Computed values

- Hf<sub>2</sub>La<sub>2</sub>O<sub>7</sub> pyrochlore: SevenNet-l3i5 (machine-learned potential) heat of formation -3.6 eV atom⁻¹
- orthorhombic Sn<sub>2</sub>Si<sub>2</sub>CGe<sub>3</sub> (space group Amm2): DFT (LDA) (remark: doubtful: it includes the strain energy of another functional's geometry) heat of formation 0.4 eV atom⁻¹
- tetragonal Cu<sub>3</sub>Nb (space group P4/mmm): DFT (r2SCAN) heat of formation 0.1 eV atom⁻¹
- Ru3Rh (space group Pmm2): hybrid DFT (HSE06) (remark: doubtful: it includes the strain energy of another functional's geometry) heat of formation 0.0 eV atom⁻¹
- tetragonal Bi<sub>2</sub>CdCaK<sub>2</sub> (space group P-4m2): PET-OMat-S (machine-learned potential) heat of formation -0.5 eV atom⁻¹
- tetragonal AlTaY (space group P4/nmm): DFT (r2SCAN) heat of formation -0.2 eV atom⁻¹
- cubic Ti<sub>4</sub>O (space group Pm-3m): DFT-PBEsol heat of formation -1.2 eV atom⁻¹
- trigonal VCdInBr<sub>6</sub> (space group P312): SevenNet-l3i5 (machine-learned potential) heat of formation -0.9 eV atom⁻¹
- hexagonal BSe (space group P6<sub>3</sub>mc): r2SCAN+rVV10 heat of formation 0.7 eV atom⁻¹
- YZn4Ag (space group F-43m): DFT (LDA) heat of formation -0.3 eV atom⁻¹
- trigonal IrSnNaH<sub>6</sub> (space group P3m1): DFT (r2SCAN) heat of formation -0.1 eV atom⁻¹
- monoclinic AlGaInAs<sub>3</sub> (space group Cm): vdW-DF-cx (remark: doubtful: it includes the strain energy of another functional's geometry) heat of formation -0.3 eV atom⁻¹
- AgCuIn2S2Te2 (space group C2): DFT (r2SCAN) heat of formation -0.5 eV atom⁻¹
- triclinic GaBr<sub>2</sub>I (space group P-1): r2SCAN+rVV10 heat of formation -1.0 eV atom⁻¹
- tetragonal Sc<sub>2</sub>YMgO (space group P4/mmm): DFT-PBEsol heat of formation -1.3 eV atom⁻¹
- ZrTa3Si4Te4 (space group I4mm): vdW-DF-C09 (remark: doubtful: it includes the strain energy of another functional's geometry) heat of formation -0.5 eV atom⁻¹
- tetragonal Ag<sub>2</sub>Mg<sub>2</sub>Ca (space group I4/mmm): MS0 heat of formation -0.3 eV atom⁻¹
- In5As4Sb (space group I-4m2): WC (remark: doubtful: it includes the strain energy of another functional's geometry) heat of formation -0.2 eV atom⁻¹
- tetragonal PbCdAg<sub>2</sub>Te<sub>4</sub> (space group I-42m): DFT (LDA) heat of formation -0.1 eV atom⁻¹
- cubic ZnPtRhSc (space group F-43m): MS1 heat of formation -0.9 eV atom⁻¹
- cubic CaCl<sub>2</sub> (space group Fm-3m): DFT-PBEsol heat of formation -2.4 eV atom⁻¹; vs lab value: CaCl2 (Pnnm): formation enthalpy = -795.4 kJ/mol, or -2.748 eV/atom (quoted from a thermochemical compilation)
- rhombohedral FeKF<sub>6</sub> (space group R-3m): hybrid DFT (HSE06) heat of formation -2.2 eV atom⁻¹
- monoclinic ordered Sn<sub>0.5</sub>Ge<sub>0.5</sub>S<sub>0.5</sub>Te<sub>0.25</sub>Se<sub>0.25</sub> (space group Pm): r2SCAN+rVV10 heat of formation -0.3 eV atom⁻¹
- LiCaBO3 (space group P-1): optPBE-vdW (remark: doubtful: it includes the strain energy of another functional's geometry) heat of formation -2.9 eV atom⁻¹